MnPt3 [P4/mmm] by SevenNet-0 (machine-learned potential) -> volume 14.0 Å³/atom; vs experiment: MnPt3 (Pm-3m): volume = 14.83 Å³/atom (diffraction)
rhombohedral carbon oxysulfide [R3m, rhombohedral] by MACE-MPA-0+D3(BJ) (machine-learned potential) -> shear modulus (Hill average) 2.93 GPa, Young's modulus (Hill average) 7.83 GPa, elastic constant C11 11.21 GPa, elastic constant C12 6.55 GPa, elastic constant C13 2.28 GPa, elastic constant C33 29.85 GPa
Cu3N [Pm-3m], -1.6% biaxial strain in the (110) plane by DFT-LDA -> volume 12.8 Å³/atom; vs experiment: unstrained Cu3N (Pm-3m): volume = 13.87 Å³/atom (diffraction)
trigonal ZrTiSe2Te2 [P3m1, trigonal] by HSE06+D3(BJ) -> calculated band gap 0.00 eV